At the PBEsol level, AlSb [F-43m] shows a volume of 29.3 Å³/atom. As measured, it has a volume of 28.86 Å³/atom (diffraction). At the PBE+D3(BJ) level, PdZrWS6 [Cm] shows a volume of 18.5 Å³/atom.